DFT results

According to PBE, Nb4CN3 (#6) (-1% (100) biaxial strain) has a lattice parameter a of 5.396 Å, a b of 3.067 Å, a c-axis length of 5.984 Å, a ρ of 7.396 g/cm3, an average nearest-neighbor distance of 2.056 Å and a minimum distance from C to its nearest neighbors of 2.181 Å.

According to PBE, Ni4MnCu3 (#139) has a lattice parameter a of 5.127 Å, a c-axis length of 7.015 Å, a ρ of 8.650 g/cm3, an average nearest-neighbor distance of 2.522 Å, a minimum distance from Mn to its nearest neighbors of 2.522 Å and a d_max from Mn to its first coordination shell of 2.564 Å.

According to PBE, Ru2Rh3CoAl6 (#47) (under uniaxial strain of -3% in the [001] direction) has a lattice parameter a of 3.028 Å, a b of 4.230 Å, a c-axis length of 12.22 Å, a ρ of 7.761 g/cm3, an average nearest-neighbor distance of 2.521 Å and a minimum distance from Rh to its nearest neighbors of 2.481 Å.

According to PBE+U, K2In2Cr2O7 (#164) has a lattice parameter a of 6.218 Å and a c-axis length of 9.644 Å.

As measured, unstrained H4MnO2Br2 (CoCl2·2H2O type, monoclinic, C2/m) has a density of 3.102 g/cm³ (298 K, X-ray density). At the r2SCAN level, H4MnO2Br2 (C2/m) (+1% uniaxial strain along [010]) (remark: not the ground state) shows a lattice parameter a of 7.756 Å, a b of 8.969 Å, a c-axis length of 3.880 Å, a ρ of 3.130 g/cm3, an average nearest-neighbor distance of 1.414 Å and a minimum distance from O to its nearest neighbors of 0.976 Å.

At the PBE+U level, BaNi2Nb2O9 (#36) shows a lattice parameter a of 24.14 Å, a b of 5.639 Å and a c-axis length of 5.596 Å.

According to r2SCAN, MoRu3 (P63/mmc) (-1.5% biaxial strain in the (0001) plane) has a lattice parameter a of 5.378 Å, a c-axis length of 4.366 Å, a ρ of 12.12 g/cm3, an average nearest-neighbor distance of 2.678 Å, a minimum distance from Ru to its nearest neighbors of 2.677 Å and a d_max from Ru to its first coordination shell of 2.694 Å.

At the PBE level, SnGeO4 (#65) shows a lattice parameter a of 6.526 Å, a b of 6.643 Å, a c-axis length of 3.084 Å, a ρ of 6.343 g/cm3, an average nearest-neighbor distance of 1.951 Å and a minimum distance from Sn to its nearest neighbors of 2.051 Å.

Experiment gives unstrained Sr2CuO4 (I4/mmm) a = 3.795, c = 12.507 Å (oxygen content 4-δ). According to LDA, Sr2CuO4 (#139) (under uniaxial strain of +3% in the [001] direction) has a lattice parameter a of 3.766 Å, a c-axis length of 12.43 Å, a ρ of 5.702 g/cm3, an average nearest-neighbor distance of 2.083 Å, a minimum distance from Cu to its nearest neighbors of 1.883 Å and a d_max from Cu to its first coordination shell of 1.937 Å.

At the rev-vdW-DF2 level, Ge2SbGaTe5 (#156) (-1.6% (0001) biaxial strain) shows a lattice parameter a of 4.127 Å, a c-axis length of 17.06 Å, a ρ of 6.431 g/cm3, an average nearest-neighbor distance of 2.911 Å, a minimum distance from Te to its nearest neighbors of 2.761 Å and a d_max from Te to its first coordination shell of 3.170 Å.

At the PBE level, NaLiTaNbO6 (#146) shows a lattice parameter a of 5.389 Å, a c-axis length of 13.94 Å, a ρ of 5.682 g/cm3, an average nearest-neighbor distance of 1.983 Å, a minimum distance from Li to its nearest neighbors of 2.236 Å and a d_max from Li to its first coordination shell of 2.241 Å.

At the PBEsol level, Ba2CaReS6 (I4/m) (-1% uniaxial strain along [001]) shows a lattice parameter a of 6.877 Å, a c-axis length of 10.08 Å, a ρ of 4.831 g/cm3, an average nearest-neighbor distance of 2.535 Å, a minimum distance from S to its nearest neighbors of 2.339 Å and a d_max from S to its first coordination shell of 2.356 Å.

As measured, Rb2PdC2 (P-3m1) has a = 5.357, c = 5.289 Å (298 K, neutron powder diffraction). According to PBEsol, Rb2PdC2 (#164) has a lattice parameter a of 5.339 Å, a c-axis length of 5.233 Å, a ρ of 3.874 g/cm3 and an average nearest-neighbor distance of 2.155 Å.

According to PBE, ZnSnO3 (#12) (+1.6% (100) biaxial strain) has a lattice parameter a of 12.86 Å, a b of 3.329 Å, a c-axis length of 6.273 Å, a ρ of 5.945 g/cm3, an average nearest-neighbor distance of 1.995 Å and a minimum distance from Zn to its nearest neighbors of 1.946 Å.

According to PBEsol, NiCuAl2 (P4/mmm) (+3.6% biaxial strain in the (001) plane) has a lattice parameter a of 2.997 Å, a c-axis length of 5.578 Å, a ρ of 5.841 g/cm3, an average nearest-neighbor distance of 2.522 Å, a minimum distance from Cu to its nearest neighbors of 2.566 Å and a d_max from Cu to its first coordination shell of 2.566 Å.

At the PBEsol level, GeSi2N4 (#74) (+1.6% (001) biaxial strain) shows a lattice parameter a of 5.673 Å, a b of 5.694 Å, a c-axis length of 7.822 Å, a ρ of 4.858 g/cm3, an average nearest-neighbor distance of 1.835 Å and a minimum distance from Ge to its nearest neighbors of 1.965 Å.